orthorhombic PbGe$_3$O$_8$(201) surface (Cmmm)
functional: r²SCAN
surface energy: 1.0 J/m2

monoclinic BeZn$_3$Si$_2$O$_8$ (C2)
functional: r²SCAN
formation energy: -2.4 eV/atom

monoclinic Ag$_2$NOF$_7$ (P2$_1$)
functional: the Bethe-Salpeter equation for an X-ray absorption spectrum (on r2SCAN's bands)
cross-section at the first peak of the O K edge by the Bethe-Salpeter equation: 8.86 Mb

rhombohedral InGe$_2$Te$_4$ (R$\bar{3}$m)
functional: rVV10
magnetic moment: 0.0 μB/atom

trigonal ZnMg$_2$SbAs (P3m1), temperature: 300, bands: hse06, carriers: electrons, doping: 19
functional: perturbation theory (r2SCAN)
electronic permittivity, as AMSET was given it: 12.6

triclinic Ca$_2$Ge$_3$Cl$_2$F$_{12}$ (P1)
functional: r2SCAN+rVV10
magnetic moment: 0.0 μB/atom

hexagonal Sn$_2$Ir$_3$Ge (P$\bar{6}$2m)
functional: r²SCAN
density: 12.90 g/cm³
energy above competing phases: 45 meV/atom
cohesive energy: 5.55 eV/atom
states at Fermi level: 0.20 per eV per atom

tetragonal Ga$_2$NiCu$_5$S$_8$ (I$\bar{4}$m2)
functional: r²SCAN
largest atomic moment: 1.24 μB
magnetisation: 0.00 T
size of the spin polarisation at Fermi level: 0.00 %
lead of parallel spins over the best other order: -24 meV per magnetic atom

monoclinic scandium orthoaluminate (ScAlO$_3$) (C2/m)
functional: r²SCAN
magnetic moment: 0.0 μB/atom

tetragonal SnMgTl$_2$Te$_4$ (I$\bar{4}$2m), temperature: 300
functional: Boltzmann equation in r2SCAN+rVV10
mean lattice thermal conductivity in r2SCAN with dispersion forces at 300 K: 0.36 W/(m K)
lattice thermal conductivity in its worst direction at 300 K by the Boltzmann equation in r2SCAN: 0.27 W/(m K)
ratio of the best direction's lattice thermal conductivity to the worst's at 300 K by the Boltzmann equation in r2SCAN: 2.04
mean width of the phonons, as a share of their frequency, at 300 K by the Boltzmann equation in r2SCAN: 6.94 %
share of the lattice thermal conductivity that is tunnelling between modes at 300 K by the Boltzmann equation in r2SCAN: 19.92 %

Ti2NbCN2 (R-3m)
functional: r²SCAN
density: 6.29 g/cm³
energy above competing phases: 34 meV/atom
cohesive energy: 6.97 eV/atom
states at Fermi level: 0.25 per eV per atom

Au2Zn3 (P-3m1), (01-11) surface
functional: r2SCAN+rVV10
work function: 4.5 eV

monoclinic dipotassium ditungstate (K$_2$W$_2$O$_7$) (P2$_1$/c)
functional: r2SCANh
volume: 14 Å³/atom
experiment: volume = 14.36 Å³/atom (diffraction)

cubic Zn$_2$Ge$_3$O$_8$(210) surface (P4$_3$32)
functional: r²SCAN
surface energy: 1.2 J/m2

La2Pd11Ga3Th4O10 (Cmcm)
functional: r²SCAN
formation energy: -2.3 eV/atom

tetragonal GaSiSb(001) surface (P4$_1$2$_1$2)
functional: r²SCAN
surface energy: 0.8 J/m2